Computed values

## hexagonal Ag3 B1 Ca1 [P6̄m2]
DFT-PBEsol results
lowest optical phonon frequency at Γ (imaginary shown as negative): 61.29 cm⁻¹

## TiY3N4 [Pm]
PET-OMAD-S (machine-learned potential) results
bulk elastic modulus: 138 GPa

## cubic SrSiO₃ (strontium metasilicate) [Pm3̄m], -1.5% uniaxial strain parallel to [110]
HSE06+BSE results
refractive index n at 589 nm with electron-hole interaction: 1.988
measured: unstrained SrSiO3 (monoclinic): refractive index 1.637 (at 589 nm, larger of two listed indices)

## trigonal Ag1 In3 La2 [P3m1], at 3 GPa
DFT-PBEsol results
atomic volume: 25.4 A^3/atom

## monoclinic P1 Ru1 Se1 [P2₁/c], +2.25% biaxial strain in (001), no Poisson relaxation
MN12-SX results
theoretical Eg^dir: 1.509 eV

## orthorhombic Fe1 V2 [Fmmm]
DFT-PBEsol results
net magnetic moment μ: 0.30 μ_B/atom

## tetragonal Ca1 Ge1 Pt2 Ti1 [I4̄m2]
hybrid DFT (HSE06) results
density of states within about 0.2 eV of the Fermi energy: 0.574 states/eV per atom
shear modulus (VRH average): 25.18 GPa
VRH-averaged elastic modulus E: 70.80 GPa
C11: 130.7 GPa
C12: 116.7 GPa
C13: 114.5 GPa

## triclinic ordered Al₀.₇₅Ga₀.₂₅O [P1], +2.4% uniaxial strain parallel to [001]
r2SCAN+D3(BJ) results
average electronic part of the relative permittivity: 3.913
orientationally averaged refractive index in the long-wavelength limit: 1.978

## rhombohedral C1 S1 Sc2 [R3̄m], fixed Sc₂NS cell
DFT-PBEsol results
remark: doubtful
ωp ∥ c: 2.010 eV
ρ0λ along c: 69.83 10⁻¹⁶ Ω m²

## trigonal Al3 As2 P1 [P3m1]
hybrid DFT (HSE06) results
theoretical band gap Eg: 2.07 eV

## trigonal Br6 Hg1 In1 Rb1 [P312]
PET-OMat-S+D3(BJ) (machine-learned potential) results
E_form: -1.16 eV/atom

## MgHgBeS3 [Imm2], -4.5% biaxial strain in the (001) plane
DFT (r2SCAN) results
lowest optical phonon frequency at Γ (imaginary shown as negative): 20.52 cm⁻¹

## monoclinic K1 S1 Se1 Y1 [C2/m]
DFT (r2SCAN) results
atomic volume: 27.8 A^3/atom

## Rb2LaScS4 [P2/m]
DFT-PBEsol results
lowest optical phonon frequency at Γ (imaginary shown as negative): 59.77 cm⁻¹
average electronic part of the relative permittivity: 5.347
orientationally averaged refractive index in the long-wavelength limit: 2.312

## tetragonal Cu1 Pt2 Y1 [P4/mmm]
DFT (r2SCAN) results
density of states within about 0.2 eV of the Fermi energy: 0.161 states/eV per atom
average vF: 7.078 10⁵ m/s
free-carrier plasma energy averaged over all directions: 3.854 eV
ħω_p,ab: 3.712 eV
ωp ∥ c: 4.122 eV
product of resistivity and electron mean free path, averaged over directions: 27.72 10⁻¹⁶ Ω m²

## monoclinic Au1 Ba1 F6 K1 [C2]
DFT (r2SCAN) results
mean distance d_avg of the 4 nearest atoms from the K site: 2.684 Å

## cubic Ni1 Ti2 W1 [Fm3̄m], +1.5% uniaxial strain parallel to [001]
DFT (LDA) results
atomic volume: 13.9 A^3/atom

## Ga2Y2BN5 [Imm2]
vdW-DF-C09 results
theoretical band gap Eg: 0.83 eV

## BaTaN2 [R-3m]
optB88-vdW results
lowest optical phonon frequency at Γ (imaginary shown as negative): 31.67 cm⁻¹

## monoclinic Ag4 In1 Se8 Y3 [C2/m]
MACE-MPA-0 (machine-learned potential) results
remark: without LO-TO splitting
maximum zone-center phonon frequency (no LO-TO splitting): 244 cm⁻¹

## hexagonal C1 Hf1 Te1 Zr1 [P6₃mc]
DFT-PBEsol results
remark: without LO-TO splitting
maximum zone-center phonon frequency (no LO-TO splitting): 543 cm⁻¹

## Ta8Ge3C [P422]
OFR2 results
remark: doubtful: it includes the strain energy of another functional's geometry
E_form: -0.21 eV/atom

## In5GaAl2O12 [P1], +1% biaxial strain in the (100) plane
DFT-PBEsol results
atomic volume: 11.6 A^3/atom

## monoclinic B1 Ga1 P2 [Cm]
r2SCAN+D3(BJ) results
effective mass of electrons: 0.31 m0

## cubic Cu1 Mg1 Ti1 Zn1 [F4̄3m], at 5 GPa
DFT (r2SCAN) results
lowest optical phonon frequency at Γ (imaginary shown as negative): 139.8 cm⁻¹

## Ba2TeSe2S [P1]
MACE-MPA-0 (machine-learned potential) results
Debye temperature derived from elastic moduli: 136.6 K

## tetragonal Cd1 Pb4 S3 Se2 [I4mm], +1.5% equibiaxial strain in (110)
DFT-PBEsol results
atomic volume: 26.3 A^3/atom

## AlSb [P63/mmc]
DFT (LDA) results
remark: without LO-TO splitting
maximum zone-center phonon frequency (no LO-TO splitting): 275 cm⁻¹
measured: AlSb (F-43m): highest zone-centre phonon 319 cm⁻¹ (infrared reststrahlen reflectivity)

## rhombohedral perovskite potassium metaniobate, +3% shear, axes [112̄0] and [11̄00]
DFT (r2SCAN) results
remark: doubtful: two programs disagree under PBEsol
εs: 38.2
measured: unstrained KNbO3 (Amm2): static permittivity 700 (293 K, approximate value)

## rhombohedral Al2 As3 In2 P1 [R3m]
DFT-PBEsol results
E_form: -0.31 eV/atom

## rhombohedral Cd2 Hg3 S1 Te4 [R3m]
DFT-PBEsol results
E_form: -0.26 eV/atom

## cubic Hf1 N1 Zr3 [Pm3̄m]
BEEF-vdW results
E_form: -0.68 eV/atom